Computed values

Compound, Symmetry, Case, Theory, Result, measured
CaMg2N2, P-3m1, -1.6% biaxial strain in the (0001) plane, PBEsol, "elastic constant C33 177.1 GPa; elastic constant C44 94.67 GPa; energy relative to the unstrained cell 5.500 meV/atom; mean in-plane stress, positive in tension -4.285 GPa; Poisson's ratio (Hill average) 0.222; longitudinal speed of sound in a polycrystal 8.586 km/s", -
GaBP2, "P3m1, trigonal", -, LDA, elastic constant C33 325.0 GPa; elastic constant C44 65.35 GPa; Poisson's ratio (Hill average) 0.219; Vickers hardness (empirical estimate) 12.25 GPa; longitudinal speed of sound in a polycrystal 7.684 km/s; transverse speed of sound in a polycrystal 4.608 km/s, -
Hf2NbCN2, "P3m1, trigonal", -, r²SCAN, "elastic constant C33 469.1 GPa; elastic constant C44 205.7 GPa; Drude plasma energy (mean over directions) 6.574 eV; Drude plasma energy (in the basal plane) 7.134 eV; Drude plasma energy (along c) 5.277 eV; resistivity times mean free path, ρλ (mean over directions) 9.395 10⁻¹⁶ Ω m²", -
In2GaN3, "P-3m1, trigonal", -, PBEsol, elastic constant C33 390.0 GPa; elastic constant C44 102.9 GPa; Poisson's ratio (Hill average) 0.284; longitudinal speed of sound in a polycrystal 6.249 km/s; transverse speed of sound in a polycrystal 3.431 km/s; elastic Debye temperature 505.1 K, -
KO3Cl phase II, R3m, -, PBEsol, elastic constant C33 14.79 GPa; elastic constant C44 12.90 GPa; Poisson's ratio (Hill average) 0.236; longitudinal speed of sound in a polycrystal 3.513 km/s; transverse speed of sound in a polycrystal 2.065 km/s; elastic Debye temperature 269.0 K, -
B2AsSb, P-4m2, -, PBEsol, elastic constant C33 231.2 GPa; elastic constant C44 120.5 GPa; Poisson's ratio (Hill average) 0.168; Vickers hardness (empirical estimate) 15.49 GPa; longitudinal speed of sound in a polycrystal 6.668 km/s; transverse speed of sound in a polycrystal 4.214 km/s, -
AlB2, "P6/mmm, hexagonal", -, PBEsol, elastic constant C33 402.0 GPa; elastic constant C44 47.03 GPa; highest zone-centre vibration of the computed cell 971.4 cm⁻¹; Poisson's ratio (Hill average) 0.229, -
AlB2-type ZrB2, -, under 10 GPa pressure, PBEsol, elastic constant C33 510.8 GPa; elastic constant C44 296.8 GPa; Poisson's ratio (Hill average) 0.148; longitudinal speed of sound in a polycrystal 10.01 km/s; transverse speed of sound in a polycrystal 6.431 km/s; elastic Debye temperature 985.2 K, "ZrB2 (AlB2 type, P6/mmm) at ambient pressure: Poisson's ratio 0.144; ZrB2 (P6/mmm) at ambient pressure: Debye temperature 585 K; ZrB2 (hexagonal, P6/mmm) at ambient pressure: C33 436 GPa, C44 248 GPa"
Sc2GaN3, "P-3m1, trigonal", -, PBEsol, elastic constant C33 431.3 GPa; elastic constant C44 97.88 GPa; Poisson's ratio (Hill average) 0.270; longitudinal speed of sound in a polycrystal 8.416 km/s; transverse speed of sound in a polycrystal 4.728 km/s; elastic Debye temperature 714.1 K, -
Nb2WCN2, "P-6m2, hexagonal", -, PBEsol, "elastic constant C33 735.9 GPa; elastic constant C44 214.2 GPa; Drude plasma energy (mean over directions) 2.585 eV; Drude plasma energy (in the basal plane) 3.067 eV; Drude plasma energy (along c) 1.113 eV; resistivity times mean free path, ρλ (mean over directions) 24.33 10⁻¹⁶ Ω m²", -
In2BP2As, "I-4m2, tetragonal", -, LDA, elastic constant C33 147.7 GPa; elastic constant C44 42.92 GPa; Poisson's ratio (Hill average) 0.321; Vickers hardness (empirical estimate) 5.239 GPa; longitudinal speed of sound in a polycrystal 5.055 km/s; transverse speed of sound in a polycrystal 2.594 km/s, -
wurtzite ZnS, P63mc, at 4 GPa, PBEsol, elastic constant C33 171.4 GPa; elastic constant C44 27.22 GPa; Poisson's ratio (Hill average) 0.346; longitudinal speed of sound in a polycrystal 5.646 km/s; transverse speed of sound in a polycrystal 2.736 km/s; elastic Debye temperature 347.2 K, "ZnS (F-43m) at ambient pressure: transverse speed of sound 2.776 km/s (295 K, Voigt-Reuss-Hill average of measured elastic constants); ZnS (P63mc) at ambient pressure: C33 140 GPa (single crystal, ultrasonic), C44 28.6 GPa, Poisson's ratio 0.31 (single crystal); ZnS (sphalerite, F-43m) at ambient pressure: longitudinal speed of sound 5.31 km/s; ZnS (zincblende, F-43m) at ambient pressure: Debye temperature 315 K"